Simulation summary

formula; space group; system; functional; remark; result; experiment
tetragonal ordered Ca₀.₅Sr₀.₅O₂; I422; -; PBEsol; -; "lattice constant a 4.851 angstrom; unit-cell edge length c 6.307 angstrom; crystallographic density D_x 4.290 g/cm3; average nearest-neighbour interatomic distance 1.832 angstrom; minimum distance from O to its nearest neighbors 1.486 angstrom; longest O–neighbour distance in the first coordination sphere 1.486 angstrom"; -
SnMoSe₄; -; sheet, +2.4% uniaxial strain in its plane, at right angles to a shortest lattice vector, other dimensions held; PBE; -; "average nearest-neighbour interatomic distance 2.598 angstrom; height difference Δz between the highest and lowest atoms 3.354 angstrom; minimum distance from Se to its nearest neighbors 2.527 angstrom; longest Se–neighbour distance in the first coordination sphere 2.895 angstrom"; -
α-Si3N4; P31c; -3% biaxial strain in the (0001) plane; GFN1-xTB (tight binding); doubtful; directionally averaged hole effective mass (harmonic mean) 2.598 m0; -
tetragonal ordered BaZr₀.₅Ti₀.₅O₃; P4/mmm; -2% uniaxial strain along [001]; r²SCAN; -; mean strain normal to the load axis 0.481 %; -
OsSbS; P21/c; +4.5% uniaxial strain along [100]; PBEsol; -; V/N 18.8 Å^3/atom; -
CsRbZrF6; P-3m1; -1.5% uniaxial strain along [1-100]; r²SCAN; doubtful: the result may have an error that comes from the set-up or the analysis; electron band mass 5.04 m0; -
orthorhombic Ta₂O₅; Cmmm; -; PBEsol; -; directionally averaged hole effective mass (harmonic mean) 2.162 m0; -
tetragonal Co₂HfV₂; I4/mmm; -; MACE-MPA-0 (machine-learned potential); -; V/N 14.4 Å^3/atom; -
ZrMo3Fe3Si6; Cmm2; -; PW91; not the ground state; "D(E) averaged from about 0.4 eV below to about 0.4 eV above E_F 0.696 states/eV per atom; spin polarization around the Fermi energy -13.56 %; highest spin magnetic moment among all atomic sites 1.891 Bohr magnetons"; -
tetragonal ordered Hf₀.₅Ti₀.₅O₂; P4̄m2; -; GW (G0W0 from PBE); -; theoretical bandgap 3.89 eV; Hf0.5Ti0.5O2 (orthorhombic, Pbcn): optical gap = 3.42 eV (film, as deposited, indirect allowed transition, XPS Hf:Ti 0.48:0.52, optical absorption)
orthorhombic La₃CoPbO₈; Cmcm; -; PBE+U; -; theoretical E_CBM − E_VBM over the mesh k-points only (may exceed the true E_g, taken as 0 if below 0.1 eV) 0.20 eV; -
orthorhombic ordered Zr₀.₅Ti₀.₅O₂; Pmma; -4.5% biaxial strain in the (001) plane, other dimensions held; AM05; -; "energy difference ΔE with respect to the unstrained lattice 81.80 meV/atom; average in-plane stress (σ_xx + σ_yy)/2 (tensile > 0) -25.29 GPa"; -
Ag4GeSiSb4; Amm2; -; PBE; -; heat of formation 0.27 eV atom⁻¹; -
MgCuO2; R-3m; -; TPSS; -; "D(E) averaged from about 0.2 eV below to about 0.2 eV above E_F 0.804 states/eV per atom; average band velocity magnitude at E_F 1.309 10⁵ m/s; spin polarization around the Fermi energy -100 %; highest spin magnetic moment among all atomic sites 0.613 Bohr magnetons"; -
Os2HgZn4Ga; R-3m; -; PBE; -; V/N 15.1 Å^3/atom; -
hexagonal YAuO₂; P6₃/mmc; +1.5% biaxial strain in the (0001) plane; PBE; without LO-TO splitting; top zone-centre optical mode 652 1/cm; -
tetragonal ordered Si₀.₅Sn₀.₅; I4̄m2; at 6 GPa; PBEsol; -; V/N 19.6 Å^3/atom; -
trigonal Pb₂CoSe₂Te; P3m1; -; r²SCAN; -; D(E) averaged from about 0.2 eV below to about 0.2 eV above E_F 0.276 states/eV per atom; -
TaSi3Ge4; Amm2; -; GFN1-xTB (tight binding); -; V/N 22.7 Å^3/atom; -
tetragonal ordered Sn₀.₅Ge₀.₅S₂; P4̄2₁m; -; MACE-MPA-0+D3(BJ) (machine-learned potential); -; V/N 21.3 Å^3/atom; -
W2S3Se; P-3m1; P-3m1 order with 20% unlike pairs; PET-MAD-S 1.6 (machine-learned potential); doubtful: it includes the strain energy of another functional's geometry; heat of formation -0.84 eV atom⁻¹; -
trigonal ordered Sn₀.₂₅Ge₀.₇₅; P3m1; -; LDA; -; D(E) averaged from about 0.2 eV below to about 0.2 eV above E_F 0.181 states/eV per atom; -
monoclinic CaPbHfTiO₆; Pm; -; LAK; doubtful: the cells may differ in a second way, such as a distortion that only some of them made, so their differences needn't come from the stated change; directionally averaged hole effective mass (harmonic mean) 2.009 m0; -
tetragonal BaZrPb₆; P4/mmm; -; PET-OMat-S (machine-learned potential); -; heat of formation -0.16 eV atom⁻¹; -
ω-Ta; -; -; EAM (force field); -; V/N 17.4 Å^3/atom; Ta (P-421m): volume = 18.44 Å³/atom (295 K, diffraction)
rhombohedral ScBi₂RuO₆; R3; -; SCAN; -; "D(E) averaged from about 0.2 eV below to about 0.2 eV above E_F 0.399 states/eV per atom; spin polarization around the Fermi energy -99.98 %; highest spin magnetic moment among all atomic sites 0.776 Bohr magnetons"; -
trigonal ordered InTe₀.₂₅Se₀.₂₅S₀.₅; P3m1; -; LAK; -; theoretical bandgap 0.87 eV; -
La2O3; P6/mmm; started as P321; PBE; -; "crystallographic density D_x 4.692 g/cm3; average nearest-neighbour interatomic distance 2.465 angstrom; lattice constant a 6.367 angstrom; unit-cell edge length c 3.285 angstrom; shortest interatomic distance involving La 2.465 angstrom"; La2O3 (P-3m1): density = 6.51 g/cm³ (approximate)
orthorhombic ordered In₀.₅Ga₀.₅Sb; Ima2; -; PBE; -; relative energy E_rel (reference: P4̄m2 ordering) 2.827 meV/atom; -
trigonal HfTiVN₃; P3m1; +1.6% biaxial strain in the (10-10) plane; r²SCAN; -; "D(E) averaged from about 0.2 eV below to about 0.2 eV above E_F 0.491 states/eV per atom; average in-plane stress (σ_xx + σ_yy)/2 (tensile > 0) 8.581 GPa"; -
tetragonal ordered Ta₀.₅Nb₀.₅VO₅; P4; +1.12% shear strain between [100] and [001]; PBEsol; -; "energy difference ΔE with respect to the unstrained lattice 0.209 meV/atom; σ_shear 0.442 GPa"; -
Hg2CrOF5; P31; -; PBE+U; -; V/N 15.1 Å^3/atom; -